Simulation summary

La3SbO7 (P-1) by hybrid DFT (HSE06) → theoretical electronic band gap 4.80 eV
monoclinic Fe3CrAs4 (Pm, #6) by hybrid DFT (HSE06) → theoretical electronic band gap 0.00 eV
tetragonal ZnCuBr4 (I-4, #82) by hybrid DFT (HSE06) → theoretical electronic band gap 1.86 eV
orthorhombic MnRb2O4 (Pnma, #62) by hybrid DFT (HSE06) → theoretical electronic band gap 1.90 eV
cubic Co4TaHf (F-43m, #216) by DFT (r2SCAN) → theoretical electronic band gap 0.00 eV
wurtz-stannite MnCu2SiSe4 by hybrid DFT (HSE06) → theoretical electronic band gap 2.10 eV
orthorhombic Cs4Cl3F (Cmmm, #65) by hybrid DFT (HSE06) → theoretical electronic band gap 6.14 eV
tetragonal ordered SrIn0.8Al0.2 (P4/mmm, #123) by DFT (r2SCAN) → theoretical electronic band gap 0.00 eV
triclinic Tl2GeOS2 (P-1, #2) by r2SCAN+rVV10 → theoretical electronic band gap 2.35 eV
monoclinic SnS2O8 (P21/c, #14) by hybrid DFT (HSE06) → theoretical electronic band gap 4.91 eV
orthorhombic Sn2Au8Cu (Immm, #71) by DFT (r2SCAN) → theoretical electronic band gap 0.00 eV
LiPbNp2O8 (C2/m) by DFT (r2SCAN) → theoretical electronic band gap 0.00 eV
tetragonal Zn2Ni2Mg (P4/mbm, #127) by DFT (r2SCAN) → theoretical electronic band gap 0.00 eV
monoclinic WLuSr2O6 (C2/m, #12) by hybrid DFT (HSE06) → theoretical electronic band gap 1.22 eV
monoclinic SrCa2Te3O9 (P21, #4) by hybrid DFT (HSE06) → theoretical electronic band gap 4.61 eV
half-Heusler AgMgSb by DFT (r2SCAN) → theoretical electronic band gap 0.66 eV [lab value: AgMgSb (I-4c2): band gap 0.16 eV (estimate from experiment)]
cubic Mn2AgS4 (Fd-3m, #227) by DFT (r2SCAN) → theoretical electronic band gap 0.00 eV
tetragonal PdKCs2F6 (I4/mmm, #139) by hybrid DFT (HSE06) → theoretical electronic band gap 2.92 eV
P4ON6 (Pc) by hybrid DFT (HSE06) → theoretical electronic band gap 5.89 eV
tetragonal TlGdP2O8 (I-4m2, #119) by hybrid DFT (HSE06) → theoretical electronic band gap 3.43 eV
orthorhombic InAuPt2 (Cmmm, #65) by hybrid DFT (HSE06) → theoretical electronic band gap 0.00 eV
monoclinic Cu2SbBr6 (C2/m, #12) by r2SCAN+rVV10 → theoretical electronic band gap 0.00 eV
monoclinic Sr2IO5 (C2, #5) by hybrid DFT (HSE06) → theoretical electronic band gap 1.72 eV
triclinic UTlCs2I8 (P-1, #2) by r2SCAN+U → theoretical electronic band gap 0.36 eV
C13H18N6O (P-1) by hybrid DFT (HSE06) → theoretical electronic band gap 3.90 eV
triclinic Cu5Pd4Nb (P-1, #2) by DFT (r2SCAN) → theoretical electronic band gap 0.00 eV
tetragonal HgLiRbS2 (I-4m2, #119) by hybrid DFT (HSE06) → theoretical electronic band gap 2.08 eV
monoclinic LiZrCO7P (P21, #4) by DFT (r2SCAN) → theoretical electronic band gap 5.01 eV
monoclinic Tm2Na2B2TeO10 (P21/c, #14) by DFT (r2SCAN) (remark: 4f levels left out) → theoretical electronic band gap 3.94 eV
orthorhombic SnPd2Ca2 (Immm, #71) by hybrid DFT (HSE06) → theoretical electronic band gap 0.00 eV
trigonal CrCoCuF6 (P-31c, #163) by hybrid DFT (HSE06) → theoretical electronic band gap 2.42 eV
rhombohedral MnHgI2 (R-3m, #166) by r2SCAN+U+rVV10 → theoretical electronic band gap 2.59 eV